PBE gives tetragonal Ba$_{2}$SbI (P4/mmm) (same cell size and shape as Pb$_{2}$SbI) an average distance from each atom to its closest neighbor of 3.255 Å and a mean Ba-site bond distance (CN = 6) of 3.309 Å.

PBE gives an ultrathin sheet of Sn$_{3}$ZnO$_{4}$ (+4.5% in-plane biaxial strain) a theoretical smallest valence-to-conduction band gap at the same k-point of 2.536 eV.

PBE gives monoclinic Cd$_{3}$STe$_{2}$ (Cm) (ε$_{biax}$ = +2.4% in the (001) plane, all other strains zero) (remark: doubtful: the gap is so narrow that the bands may be inverted) an electron band mass of 0.04 m_0.

LDA gives tetragonal MnPt$_{5}$Ni$_{6}$ (P4/mmm) (biaxial ε$_{∥}$ = +2%, (001) plane) a mean density of states in a window of roughly ±0.4 eV centred on E$_{F}$ of 1.609 states/eV per atom, a spin polarization near the Fermi level of -22.42 % and a maximum local spin moment of 3.290 μB.

r2SCAN gives orthorhombic ZrSnSe$_{4}$ (Imma) an enthalpy of formation of -0.94 eV/atom.

PBEsol predicts that GaIn3O6 (R3) has a V/N of 11.9 Å³ per atom.

WC gives PbSiC2 (P3m1) (on the lattice of SnSiC2) a theoretical smallest valence-to-conduction band gap at the same k-point of 0.153 eV.

HSE06@PBE gives orthorhombic Al$_{4}$PAs$_{2}$Sb (Pmm2) (uniaxial [100] strain of +0.8%) a theoretical smallest valence-to-conduction band gap at the same k-point of 1.425 eV.

PBEsol predicts that YLuTa2O8 (C2) has a directionally averaged hole effective mass (harmonic mean) of 1.828 m_0.

Experiment gives InNbO4 (P2/c) a volume of 11.96 Å³/atom (diffraction). PBEsol predicts that tetragonal InNbO$_{4}$ (P-4m2) has a V/N of 11.2 Å³ per atom.

PBEsol predicts that rhombohedral Hf$_{3}$Sn$_{3}$N$_{8}$ (R3) has a minimum optical phonon frequency ω$_{min}$ at the Γ point (imaginary modes negative) of 58.29 1/cm.

PBE predicts that orthorhombic NdCoB$_{2}$ (Pmn2$_{1}$) has a mean density of states in a window of roughly ±0.2 eV centred on E$_{F}$ of 1.403 states/eV per atom, a spin polarization near the Fermi level of 67.83 % and a maximum local spin moment of 3.180 μB.